DFT results

Th2S3 [Pnma, no. 62] by BEEF-vdW -> formation energy from the elements -2.0 eV atom⁻¹; vs experimental value: formation enthalpy = -258.6 kcal/mol (298 K, solution calorimetry)
WCl4 [C2/m] by DFT-PBEsol -> formation energy from the elements -0.9 eV atom⁻¹; vs experimental value: formation enthalpy = -106 kcal/mol, or -0.919 eV/atom (298 K)
Heusler Pd2HfAl [Fm-3m, no. 225] by OFR2 -> formation energy from the elements -0.8 eV atom⁻¹
LuCoC2 [Amm2, no. 38] by rev-vdW-DF2 -> formation energy from the elements -0.4 eV atom⁻¹
SrMg3SiN4 [I41/a, no. 88] by BEEF-vdW -> formation energy from the elements -1.0 eV atom⁻¹
Ag2WO4 [Pnn2, no. 34] by DFT-r2SCAN -> formation energy from the elements -1.4 eV atom⁻¹; vs experimental value: Ag2WO4 (phase not stated): formation enthalpy = -221.2 kcal/mol, or -1.37 eV/atom (298 K)
Zn2MoO4(SeO3) [P21, no. 4] by rev-vdW-DF2 -> formation energy from the elements -1.6 eV atom⁻¹
YAP (YAlO3) by BLYP -> formation energy from the elements -3.5 eV atom⁻¹; vs experimental value: formation enthalpy = -1813.4 kJ/mol (perovskite, 298 K)
Pt5Se4 [P21/c] by r²SCAN, corrected for spin-orbit coupling -> formation energy from the elements -0.3 eV atom⁻¹; vs experimental value: formation enthalpy = -58 kcal/mol, or -0.279 eV/atom (298 K)
skutterudite IrSb3 by DFT-r2SCAN -> formation energy from the elements -0.4 eV atom⁻¹; vs experimental value: formation enthalpy = -182 kJ/mol (powder, high-temperature direct synthesis calorimetry)
layered LiCoO2 by r²SCAN0 -> formation energy from the elements -1.9 eV atom⁻¹; vs experimental value: formation enthalpy = -678.1 kJ/mol (powder, 298 K, high-temperature oxide melt drop solution calorimetry)
CrB [Cmcm] by PET-OMATPES (a learned potential that was trained on r²SCAN), at its own relaxed structure and not DFT's -> formation energy from the elements -0.5 eV atom⁻¹; vs experimental value: formation enthalpy = -75.4 kJ/mol (orthorhombic)
blue bronze K3Mo10O30 by B3LYP -> formation energy from the elements -2.2 eV atom⁻¹
La2ZrS5 [Pnma] by DFT-r2SCAN -> formation energy from the elements -2.3 eV atom⁻¹
antifluorite Mg2Si by LAK -> formation energy from the elements -0.1 eV atom⁻¹; vs experimental value: formation enthalpy = -63.59 kJ/mol (cubic)
Ba2YTaO6 [Fm-3m] by r²SCANh -> formation energy from the elements -3.5 eV atom⁻¹
La3LuSe6 [Pnnm, no. 58] by PBE+D3 -> formation energy from the elements -2.0 eV atom⁻¹
cubic GaAs by revPBE -> formation energy from the elements -0.3 eV atom⁻¹; vs experimental value: formation enthalpy = -71 kJ/mol, or -0.37 eV/atom (298 K, thermochemical tables)
BiTeI [P3m1, no. 156] by rev-vdW-DF2 -> formation energy from the elements -0.4 eV atom⁻¹; vs experimental value: formation enthalpy = -82.58 kJ/mol (298 K, EMF data of Aliev and Babanly 2008)
Rb(H2SeO3)(HSeO3) [P212121, no. 19] by RPBE -> formation energy from the elements -0.9 eV atom⁻¹
sanmartinite (ZnWO4) by r²SCAN+rVV10 -> formation energy from the elements -2.2 eV atom⁻¹; vs experimental value: formation enthalpy = -293 kcal/mol (298 K)
LuAu2 [I4/mmm, no. 139] by optB86b-vdW -> formation energy from the elements -0.9 eV atom⁻¹
Cs2CuCl4 [Pnma, no. 62] by DFT (LDA) -> formation energy from the elements -1.6 eV atom⁻¹
W18O49 [P2/m, no. 10] by optB88-vdW -> formation energy from the elements -2.4 eV atom⁻¹; vs experimental value: formation enthalpy = -13800 kJ/mol (monoclinic)